GGA-PBE predicts that PdFe [Pm-3m] (remark: not the ground state) has an average volume per atom of 14.2 Å³/atom. GGA-PBEsol gives Pd2Ni2GeSi3 [Pm] (-0.75% equibiaxial strain in (010)) an average volume per atom of 13.5 Å³/atom. GGA-PBE predicts that HfSnSe4 [R-3m] has an average volume per atom of 25.2 Å³/atom. GGA-PBE predicts that CaNiAl9 [P63/mmc] has an average volume per atom of 17.9 Å³/atom. Experiment gives CaNiAl9 (P63/mmc) a volume of 18.07 Å³/atom (diffraction). PET-OMat-S (machine-learned potential) predicts that GaAlB3N5 [R3m] (-0.75% equibiaxial strain in (11-20)) has an average volume per atom of 7.9 Å³/atom. PBE+D3 gives zinc-blende HgSe [F-43m] an average volume per atom of 29.6 Å³/atom. Experiment gives it a volume of 28.15 Å³/atom (diffraction). rigid-ion Morse (force field) gives protoenstatite (MgSiO3) (+2.4% equibiaxial strain in (001)) an average volume per atom of 11.5 Å³/atom. Experiment gives unstrained MgSiO3 (Pbcn) a volume of 10.76 Å³/atom (298 K, diffraction). SCAN gives HfTiCSi [Pmn21] (+2.4% equibiaxial strain in (001)) an average volume per atom of 14.9 Å³/atom.